Calculated properties

According to DFT-PBEsol, MoSi$_5$Ge$_6$ (P3m1, #156) has a wavenumber of the lowest-lying optical phonon at the Brillouin zone centre (negative if imaginary) of 19.15 cm-1. At the MS0 level, Cs$_2$AlF$_5$ (P4/mmm, #123) shows a V/N of 21.1 Å3/atom. In experiments on Cs2AlF5 (Pmn21), the volume is 19.29 Å³/atom (295 K, diffraction). At the DFT-HSE06 level, AgAl$_2$AsSe$_2$ (I$\bar{4}$m2, #119) shows a computed smallest direct gap of 1.887 eV and a directional harmonic mean hole mass ⟨1/m$_h$*⟩⁻¹ of 0.393 mₑ. At the MACE-MPA-0 (machine-learned potential) level, Tl$_2$PBi (I$\bar{4}$2d, #122) shows a wavenumber of the lowest-lying optical phonon at the Brillouin zone centre (negative if imaginary) of 16.80 cm-1. At the r2SCAN+SOC level, rhombohedral barium hexafluorostannate (#166) shows a computed VBM–CBM gap of 6.12 eV. At the vdW-DF2 level, ScPdAg$_4$ (F$\bar{4}$3m, #216) shows a formation energy per atom of -0.10 eV/atom. According to PET-OMAD-S (machine-learned potential), Ca$_3$Cd$_2$Cu$_2$As$_4$ (P$\bar{3}$m1, #164) has a wavenumber of the lowest-lying optical phonon at the Brillouin zone centre (negative if imaginary) of 48.28 cm-1. According to DFT-r2SCAN, Ru3As7P5 (P1) (+2% uniaxial strain along [010]) (remark: without LO-TO splitting) has a highest phonon wavenumber at q = 0 (without LO–TO splitting) of 422 cm-1.